Calculations on orthorhombic intermetallic Fe3Zn (space group Immm) with RPA@PBEsol (remark: doubtful: it includes the strain energy of another functional's geometry) yield an E − E(Fm-3m) of 2.76 meV atom⁻¹.
With GFN1-xTB (tight binding), we obtain for zinc-blende GaN (-0.8% strain applied along the [110] axis) a volume of 13 A^3/atom. Experiment gives unstrained GaN (P63mc) a volume of 11.52 Å³/atom (diffraction).
With HSE, we obtain for Cd4ZnO5 (space group R3m) a power reflection coefficient at 589 nm of 15.66 %, a RI at 589 nm of 2.118, a k at 589 nm of 0.569, a RI at 193 nm of 1.851 and a k at 193 nm of 0.539.
Calculations on tetragonal intermetallic ZrPdCuIn (space group P4/nmm) with PET-OMAD-S (machine-learned potential) yield an energy relative to the F-43m ordering of 6.372 meV atom⁻¹.